Computed values

Sr2FeReO6 [I4/m] by DFT-r2SCAN -> net magnetic moment 0.30 μB/atom; vs measured: saturation moment per atom = 0.27 μB (double perovskite, 4.2 K)
Mn2Ca2AsF5 [I4mm, no. 107] by r2SCAN+U -> computed band gap 1.96 eV
ordered ThSe1.5S0.5 [Pmn2_1, no. 31] by r2SCAN+rVV10 -> volume 24.5 Å³/atom
Nb2NiC [P63/mmc] by DFT-r2SCAN -> density 7.94 g/cm³, energy above competing phases 202 meV/atom, cohesive energy 6.59 eV/atom, states at Fermi level 0.56 per eV per atom
Gd5O4(SeO3)2Br3 [C2/m] by r2SCAN+rVV10 -> formation energy -2.74 eV/atom
AlNi6Mn [Fm-3m, no. 225] by DFT-r2SCAN -> largest atomic moment 3.48 μB, magnetisation 0.82 T, size of the spin polarisation at Fermi level 22 %; vs measured: AlNi6Mn (alloy, Pm-3m): saturation moment per atom = 0.4662 μB (vibrating sample magnetometer down to 4.2 K)
Be3MgSe4 [P-43m, no. 215] by r2SCAN+rVV10 -> net magnetic moment 0.00 μB/atom
Cs2UHfTe6 [Fm-3m] by r2SCAN+rVV10 -> density 6.29 g/cm³, energy above competing phases 93 meV/atom, cohesive energy 3.91 eV/atom, states at Fermi level 0.33 per eV per atom
SnCu4KSe4 [P4/mmm, no. 123] by DFT-r2SCAN -> density 5.92 g/cm³, energy above competing phases 85 meV/atom, cohesive energy 3.38 eV/atom, states at Fermi level 0.49 per eV per atom
AlZnGdGe2 [P3m1, no. 156] by DFT-r2SCAN -> net magnetic moment 0.00 μB/atom
Tl2Al4Te9 [P-1] by r2SCAN+rVV10 -> net magnetic moment 0.00 μB/atom
hexagonal LiI by DFT-PBE -> density 3.33 g/cm³, cohesive energy 2.70 eV/atom; vs measured: LiI (Fm-3m): cohesive energy = 128 kcal/mol; LiI (NaCl structure, Fm-3m): density = 4.061 g/cm³ (298 K, X-ray density, X-ray diffraction)
KInTe2 [I-4m2] by HSEsol -> computed least direct gap 1.63 eV, density 4.80 g/cm³, energy above competing phases 58 meV/atom
Sn2RuZr6 [P-6, no. 174] by DFT-r2SCAN -> volume 22.1 Å³/atom
CsRbSr2F6 [R3] by GW (G0W0@r2SCAN) -> computed band gap 9.92 eV
Ti2N2BrCl [Pmmn] by DFT-HSE06 -> computed least direct gap 1.20 eV